orthorhombic Ba2ZnO3 (space group Immm) was studied in r2SCAN meta-GGA, where its V/N equals 18 Å3/atom. Experiment gives Ba2ZnO3 (C2/c) a volume of 17.36 Å³/atom (diffraction).